DFT results

Calculations on Hf2TiC3 (P-3m1) with PET-MAD-S 1.6 (machine-learned potential) yield a G_Hill of 177.4 GPa, a Young's modulus (Voigt–Reuss–Hill average) of 420.0 GPa, a second-order elastic constant C11 of 458.8 GPa, a second-order elastic constant C12 of 107.3 GPa, a second-order elastic constant C13 of 107.5 GPa and a second-order elastic constant C33 of 433.5 GPa. With DFT (PBEsol), we obtain for CuPt-type In0.5Ga0.5As a G_Hill of 32.11 GPa, a Young's modulus (Voigt–Reuss–Hill average) of 81.81 GPa, a second-order elastic constant C11 of 106.7 GPa, a second-order elastic constant C12 of 38.35 GPa, a second-order elastic constant C13 of 32.96 GPa and a second-order elastic constant C33 of 121.0 GPa. Experiment gives HAlO2 (Pmn21) a shear modulus of 145.2 GPa (single crystal, Brillouin scattering), a longitudinal speed of sound of 10.04 km/s (single crystal, 295 K, Brillouin scattering) and a transverse speed of sound of 6.41 km/s (single crystal, 295 K, Brillouin scattering). Calculations on δ-HAlO2 (Pmn21) with PET-OMAD-S (machine-learned potential) yield a G_Hill of 152.3 GPa, a Young's modulus (Voigt–Reuss–Hill average) of 353.0 GPa, a Poisson's ratio (Voigt–Reuss–Hill average) of 0.159, a speed of sound (longitudinal, polycrystalline) of 10.28 km s⁻¹, a vt (polycrystal) of 6.547 km s⁻¹ and a Debye temperature from elastic constants of 1120 K. With PET-OMAD-S (machine-learned potential), we obtain for Nb2TaC3 (P-3m1) a G_Hill of 140.6 GPa, a Young's modulus (Voigt–Reuss–Hill average) of 361.6 GPa, a second-order elastic constant C11 of 462.0 GPa, a second-order elastic constant C12 of 173.0 GPa, a second-order elastic constant C13 of 211.7 GPa and a second-order elastic constant C33 of 416.5 GPa. Calculations on SrAg (P4/mmm) with PET-OMAD-S (machine-learned potential) yield a G_Hill of 16.77 GPa, a Young's modulus (Voigt–Reuss–Hill average) of 42.60 GPa, a max. Γ phonon freq. (computed cell) of 127.0 1/cm, a Poisson's ratio (Voigt–Reuss–Hill average) of 0.270, a speed of sound (longitudinal, polycrystalline) of 3.050 km s⁻¹ and a vt (polycrystal) of 1.712 km s⁻¹. As measured, InN (P63mc) has a C11 of 225 GPa (film, grazing-incidence inelastic x-ray scattering), a C13 of 108 GPa (film, grazing-incidence inelastic x-ray scattering) and a C33 of 265 GPa (film, grazing-incidence inelastic x-ray scattering). As measured, InN (P63mc) at ambient pressure has a C12 of 104 GPa (298 K). With DFT (PBEsol), we obtain for w-InN (pressure: 5 GPa) a G_Hill of 51.86 GPa, a Young's modulus (Voigt–Reuss–Hill average) of 140.3 GPa, a second-order elastic constant C11 of 235.0 GPa, a second-order elastic constant C12 of 132.6 GPa, a second-order elastic constant C13 of 112.9 GPa and a second-order elastic constant C33 of 241.1 GPa. With DFT (PBEsol), we obtain for rock-salt BaS (pressure: 6 GPa) a G_Hill of 30.17 GPa, a Young's modulus (Voigt–Reuss–Hill average) of 79.43 GPa, a second-order elastic constant C11 of 169.5 GPa, a second-order elastic constant C12 of 23.36 GPa and a second-order elastic constant C44 of 15.06 GPa. With DFT (PBEsol), we obtain for Cu3AgBr4 (Pm-3m) a G_Hill of 13.48 GPa, a Young's modulus (Voigt–Reuss–Hill average) of 37.72 GPa, a max. Γ phonon freq. (computed cell) of 180.4 1/cm, a Poisson's ratio (Voigt–Reuss–Hill average) of 0.399, a speed of sound (longitudinal, polycrystalline) of 3.498 km s⁻¹ and a vt (polycrystal) of 1.435 km s⁻¹.